Task: estimate the DFT-r2SCAN result for V2Rh3Pt3 [P-6m2].
Answer: volume 14.0 Å³ per atom

Q: What does DFT-r2SCAN give for Mg2CuK3F9 [C2/m]?
A: The volume is 12.8 Å³ per atom.

Task: estimate the r2SCAN+U result for PtNiF6 [P-31c].
Answer: volume 11.7 Å³ per atom
Measurements on PtNiF6 (R-3) find a volume of 12.00 Å³/atom (diffraction).

Q: What does DFT-r2SCAN give for Na6H5Cl [C2/m]?
A: The volume is 15.6 Å³ per atom.

Q: What does DFT-r2SCAN give for Y2MgSnN [P4/mmm]?
A: The volume is 20.3 Å³ per atom.

Task: estimate the DFT-r2SCAN result for CsSeO3F [P21/c].
Answer: volume 20.0 Å³ per atom

Q: What does DFT-r2SCAN give for HoHg3 [P63/mmc]?
A: The volume is 23.0 Å³ per atom.

Task: estimate the DFT-r2SCAN result for BaGeMoO6 [P312].
Answer: volume 14.5 Å³ per atom

Q: What does r2SCAN+U give for Fe2La2O7 [Fd-3m]?
A: The volume is 12.7 Å³ per atom.

Task: estimate the DFT-r2SCAN result for Sc2MgRuC [P4/mmm].
Answer: volume 16.7 Å³ per atom

Task: estimate the DFT-r2SCAN result for In2Zn3O6 [P1].
Answer: volume 12.6 Å³ per atom

Task: estimate the r2SCAN+rVV10 result for Rb2Au2ZrSe4 [C222].
Answer: volume 28.6 Å³ per atom

Q: What does DFT-r2SCAN give for SiSe2O6 [P21/c]?
A: The volume is 13.1 Å³ per atom.

Task: estimate the DFT-r2SCAN result for Pd2CeGeSi [I4mm].
Answer: volume 18.4 Å³ per atom

Q: What does DFT-r2SCAN give for Sn2Rh2Sc [Pmmn]?
A: The volume is 19.1 Å³ per atom.

Task: estimate the r2SCAN+U+rVV10 result for VNpI6 [P-31m].
Answer: volume 40.2 Å³ per atom

Q: What does DFT-r2SCAN give for dipotassium dimolybdate [C2/m]?
A: The volume is 20.2 Å³ per atom.
When K2Mo2O7 (P-1) is measured, the volume is 15.79 Å³/atom (diffraction).

Task: estimate the DFT-r2SCAN result for Pt5Pd4Co [P4/mmm].
Answer: volume 14.7 Å³ per atom

Task: estimate the DFT-r2SCAN result for Ga10NiCoSc2 [P4/mmm].
Answer: volume 15.8 Å³ per atom

Q: What does DFT-r2SCAN give for SrPdSnGe2 [I4mm]?
A: The volume is 22.7 Å³ per atom.

Task: estimate the DFT-r2SCAN result for AlGa5 [Cmmm].
Answer: volume 17.4 Å³ per atom

Task: estimate the r2SCAN+rVV10 result for NpSc2Tl2S6 [C2/m].
Answer: volume 25.7 Å³ per atom

Task: estimate the r2SCAN+rVV10 result for HoTl3Sb2Se6 [C2/m].
Answer: volume 28.3 Å³ per atom

Q: What does DFT-r2SCAN give for TiMn2Na2S6 [C2/m]?
A: The volume is 20.0 Å³ per atom.